DFT results

formula, space group, case, theory, remark, result, observed
M'-type YbTaO₄, -, "(010)-oriented surface, film 10.7 angstroms in thickness", HSE, 4f levels left out, calculated smallest direct gap 5.867 eV, -
BaPt₂Cd₄, P4₂/mnm, "Hg_Cd center, 1 in every 16 substituted", MACE-MPA-0 (machine-learned potential), -, substitution energy 0.22 eV, -
double perovskite Ca₂MnWO₆, -, "neutral Oᵢ center, 40-atom supercell, elemental reference states", r²SCAN+rVV10, not the ground state; doubtful: it includes the strain energy of another functional's geometry, formation energy 0.06 eV, -
KBiTe2, R-3m, "(10-10) surface, 7.8 Å film", PBEsol+D3(BJ), doubtful: it includes the strain energy of another functional's geometry, surface energy 0.63 J/m², -
ZrFe₃Ge₂, P6₃/mmc, "neutral Va_Fe center (14-fold site), simulation box of 36 atoms", r²SCAN, -, mean outward shift of the defect site's first shell of neighbours -0.021 Å; largest shift of a host atom 0.115 Å, -
SrTeO₄, C2/c, -, GGA-PBEsol, doubtful, hole mass (harmonic mean over directions) 2.712 m_e, -
SrCa₂MgAu₄, R-3m, "(10-10)-oriented surface, film 7.2 angstroms in thickness", GGA-PBEsol, -, work function 2.72 eV, -
CaZn2GaAl, I-4m2, "(100) surface, 10.1 Å film", LDA, -, work function 3.73 eV, -
La₂CrGa₆, Fm-3m, "(110)-oriented surface, film 12.6 angstroms in thickness", HSE, not the ground state, calculated band gap 0.00 eV, -
Ca3WN3, P63/m, -, N12, -, density of states within about 0.4 eV of the Fermi level 0.474 states/eV per atom, -
WMoCr, P3m1, -, TASK, -, density of states within about 0.2 eV of the Fermi level 0.495 states/eV per atom, -
Sc₂S₂Te, Immm, "(010)-oriented surface, film 12.6 angstroms in thickness", r²SCAN+SOC, doubtful: it includes the strain energy of another functional's geometry, surface energy 0.42 J/m², -
Co2AsTe2, -, "Sn substituting for As in a sheet, 1 in 7", GGA-PBEsol, -, density of states within about 0.4 eV of the Fermi level 0.614 states/eV per atom, -
Mg6Pd2Cu, P-3m1, -, PET-MAD-S 1.6 (machine-learned potential), -, lowest optical phonon at the zone centre (negative if imaginary) 36.96 cm⁻¹, -
MoTe₂, P-6m2, -, HISS, -, calculated band gap 1.32 eV, "MoTe2 (2H, P63/mmc): band gap = 0.88 eV (300 K, infrared measurement at ambient conditions)"
UCu₄Al₈, I4/mmm, "Fe_Cu center, 1 in every 8 substituted", r²SCAN, -, density of states within about 0.4 eV of the Fermi level 0.409 states/eV per atom; spin polarisation near the Fermi level 20.19 %; net spin moment of the cell 6.871 μB; largest spin moment on one atom 2.353 μB, -
FePt4, I4/m, "(110) surface, 4.3 Å film", HSE, -, density of states within about 0.2 eV of the Fermi level 0.626 states/eV per atom; spin polarisation near the Fermi level -47.84 %; largest spin moment on one atom 3.655 μB, -
MgRh3In2, P-3m1, "(10-10) surface, 7.7 Å film", HISS, doubtful: it includes the strain energy of another functional's geometry, surface energy 2.03 J/m², -
SrV₃O₇, Pmmn, "Cl_O center (2-fold site), 1 in every 28 substituted", GGA-PBEsol, -, substitution energy 2.44 eV, -
MnP-type NiSi, Pnma, "neutral Si_Ni center, 32-atom supercell, Si-rich conditions", PET-OMAD-S (machine-learned potential), -, formation energy 1.20 eV, -
LaPo, Fm-3m, -, r²SCAN, -, bulk modulus 51 GPa, -
CaScZn₄, F-43m, -, HSE12s, -, density of states within about 0.4 eV of the Fermi level 0.436 states/eV per atom, -
MnPd₅As, P4/mmm, -, HSE, -, density of states within about 0.4 eV of the Fermi level 0.227 states/eV per atom; spin polarisation near the Fermi level 22.55 %; largest spin moment on one atom 4.546 μB, -
Ba₉Ga₄, I4/m, -, optB88-vdW, doubtful: it includes the strain energy of another functional's geometry, formation energy -0.32 eV per atom, -